* Zr2GeO6 in #15: r2SCAN meta-GGA computed least direct gap 4.40 eV
* YCrSbO6 in P-31c: r²SCAN+U formation energy -2.46 eV per atom
* CuMoS2 in P21/m: r²SCAN+rVV10 magnetic moment 0.00 μB per atom
* SnAlCr2Ti4 in #115: DFT (PBEsol) magnetic moment 0.12 μB per atom
* Mo3V4O19 in #11: r²SCAN+rVV10 volume 12.4 Å³ per atom
* HgCu4Si2Te7 in #5: r²SCAN+rVV10 density 6.23 g/cm³, energy above competing phases 11 meV/atom, cohesive energy 3.27 eV/atom
* β-LiUO6As in #2: r2SCAN meta-GGA magnetic moment 0.00 μB per atom
* WO in #131: r²SCAN+U bulk modulus 151 GPa
* Pd12Co3Ti3Sc2 in #166: r2SCAN meta-GGA formation energy -0.61 eV per atom
* Cs2PtHg in P-3m1, (11-20) surface: r2SCAN meta-GGA surface energy 0.23 J/m²
* Mn2FeB6 in P63/mmc: r2SCAN meta-GGA computed band gap 0.00 eV
* MoTi2N4 in #63: r2SCAN meta-GGA density 5.94 g/cm³, cohesive energy 6.03 eV/atom, states at Fermi level 0.36 per eV per atom
* NbInBiTe5 in #1: r²SCAN+rVV10 formation energy -0.39 eV per atom
* Ni2FeO2(BO3) in Cmcm: r²SCAN+U magnetic moment 0.00 μB per atom
* Sc2I2Br in #12: HSE06 hybrid DFT computed band gap 0.84 eV
* Li4NbO5 in P-1, start: HSE06: spin-polarised G0W0@HSE06 (with r²SCAN+U's spin-orbit coupling added) splitting of the conduction edge between the spins by G0W0 from HSE06 with spin-orbit coupling 3.99 eV, margin from the conduction edge up to the lowest empty d level by G0W0 from HSE06 with spin-orbit coupling 3.98 eV
* Nb6Mg3O11 in #164: r2SCAN meta-GGA bulk modulus 197 GPa
* EuNb2V2 in P21/c: r2SCAN meta-GGA largest atomic moment 7.28 μB, magnetisation 0.00 T, size of the spin polarisation at Fermi level 0.00 %, lead of parallel spins over the best other order -34 meV per magnetic atom
* AlGa5As6 in #185: r2SCAN meta-GGA shear modulus 47 GPa, Young's modulus 116 GPa
* ZrGaO4 in #1: r2SCAN meta-GGA magnetic moment 0.03 μB per atom
* PdNi3O4 in #65: r2SCAN meta-GGA formation energy -0.87 eV per atom
* Ni5TiGe in #139: r2SCAN meta-GGA energy above competing phases 15 meV/atom, states at Fermi level 0.39 per eV per atom
* SnNiTe3 in #148: r²SCAN+rVV10 density 6.90 g/cm³, energy above competing phases 164 meV/atom, cohesive energy 3.27 eV/atom, states at Fermi level 0.62 per eV per atom
* Y2Ge3N4 in P-3m1: r2SCAN meta-GGA volume 14.3 Å³ per atom
* Mn5Si3C (11-22) surface in #193: r2SCAN meta-GGA surface energy 1.62 J/m²
* GaLiSiSe4 in #7: HSEsol formation energy -0.80 eV per atom
* Ti2Zr2Fe3Li2Na3O15 in #150: r2SCAN meta-GGA volume 11.1 Å³ per atom
* Sc3N in #160: r2SCAN meta-GGA density 3.43 g/cm³, energy above competing phases 23 meV/atom, cohesive energy 5.30 eV/atom, states at Fermi level 0.47 per eV per atom
* Ca2Ti5O12 in P-1: r2SCAN meta-GGA bulk modulus 167 GPa
* MnSiO3 in #15: r²SCAN+U volume 11.6 Å³ per atom; vs measured: MnSiO3 (P-1): volume = 11.60 Å³/atom (diffraction)
* Pt2CsGe2 in #69: r2SCAN meta-GGA volume 26.4 Å³ per atom
* Ir2CoMn in #123: r2SCAN meta-GGA (remark: the magnetic order is undecided) magnetic moment 0.54 μB per atom